Simulation summary

vdW-DF-cx gives orthorhombic NbHfN2 (Pmma) a computed E_gap of 0.00 eV. B3LYP gives orthorhombic AlTlCaS4 (Cmcm) a computed E_gap of 2.04 eV. DFT-LDA predicts that tetragonal NbW (P42/mmc) has a computed E_gap of 0.00 eV. HISS predicts that cubic Cu2ZrY (Fm-3m) has a computed E_gap of 0.00 eV. optPBE-vdW gives trigonal Zn5MgS4Se2 (P3m1) a computed E_gap of 1.46 eV. HISS predicts that cubic InPt2Sc (Fm-3m) has a computed E_gap of 0.00 eV. GW (G₀W₀@r2SCAN) gives rhombohedral Mg2Zn2SeTe3 (R3m) (-1% uniaxial strain along [11-20]) a computed E_gap of 2.77 eV. PBEsol+SOC predicts that Ni3Sn-type InNi3 has a computed E_gap of 0.00 eV. Measurements on it find a band gap of 0 eV (a metal, no gap). HSEsol gives rhombohedral PtCo3Si4 (R3) (on the lattice of Co3NiSi4) a computed E_gap of 0.00 eV. HSE06+D3(BJ) gives monoclinic SbNTe (P21/c) (+2% biaxial strain in the (001) plane) a computed E_gap of 1.14 eV. HSE06 hybrid DFT gives wurtzite GaP (P63mc) (+1.6% uniaxial strain along [11-20], other dimensions held) a computed E_gap of 2.02 eV. In experiments on GaP (P63mc), the band gap is 2.19 eV (nanostructure, film, 10 K, photoluminescence excitation). HSE06 hybrid DFT gives tetragonal CuSrSF (P4/nmm) a computed E_gap of 2.90 eV. Experiment gives it a band gap of 3.1 eV. DFT (PBEsol) gives tetragonal ordered Ge0.375Si0.625 (P-4m2) (+1.2% biaxial strain in the (110) plane) a computed E_gap of 0.26 eV. r2SCAN meta-GGA gives rhombohedral ScKTe2 (R3m) a computed E_gap of 1.19 eV. HSE12s gives trigonal Al2Ti6N (P-3m1) a computed E_gap of 0.00 eV. WC gives MgAgAs-type SnAuSc (at 4 GPa) (remark: doubtful: the gap is so narrow that the bands may be crossed or inverted) a computed E_gap of 0.13 eV.